Calculated properties

intermetallic TiZnAl₂ [#119] by DFT (r2SCAN) (remark: the magnetic order is undecided) => largest atomic moment 0.27 μB, magnetisation 0.00 T, size of the spin polarisation at Fermi level 0.0 %, lead of parallel spins over the best other order -2.3 meV per magnetic atom
barium manganese antimonide BaMn₂Sb₂ [#139] by r²SCAN+rVV10 => largest atomic moment 4.12 μB, magnetisation 0.00 T, lead of parallel spins over the best other order -312 meV per magnetic atom [lab value: ordered moment 3.83 μB (for Mn, at 6 K, by neutron diffraction, on a single crystal)]
potassium ruthenium germanide K₂Ru₃Ge₃ [#187] by r²SCAN+rVV10 (remark: the magnetic order is undecided) => largest atomic moment 0.45 μB, magnetisation 0.08 T, size of the spin polarisation at Fermi level 18 %, lead of parallel spins over the best other order 0.0 meV per magnetic atom
Rh3InN [Pm-3m] by DFT (r2SCAN) (remark: the magnetic order is undecided) => largest atomic moment 0.16 μB, magnetisation 0.11 T, size of the spin polarisation at Fermi level 3 %, lead of parallel spins over the best other order 2.2 meV per magnetic atom
calcium lanthanum germanide Ca₂La₃Ge₃ [#193] by r²SCAN+rVV10 => largest atomic moment 0.08 μB, magnetisation 0.05 T, size of the spin polarisation at Fermi level 45 %
calcium gold germanide CaAuGe [#194] by DFT (r2SCAN) => largest atomic moment 0.14 μB, magnetisation 0.08 T, size of the spin polarisation at Fermi level 5 %, lead of parallel spins over the best other order 5.7 meV per magnetic atom
YFe2B2 [I4/mmm] by DFT (r2SCAN) (remark: the magnetic order is undecided) => largest atomic moment 1.71 μB, magnetisation 0.58 T, size of the spin polarisation at Fermi level 5 %, lead of parallel spins over the best other order 0.0 meV per magnetic atom
VCoP [Pnma] by DFT (r2SCAN) => largest atomic moment 1.23 μB, magnetisation 0.00 T, size of the spin polarisation at Fermi level 0.0 %, lead of parallel spins over the best other order -33 meV per magnetic atom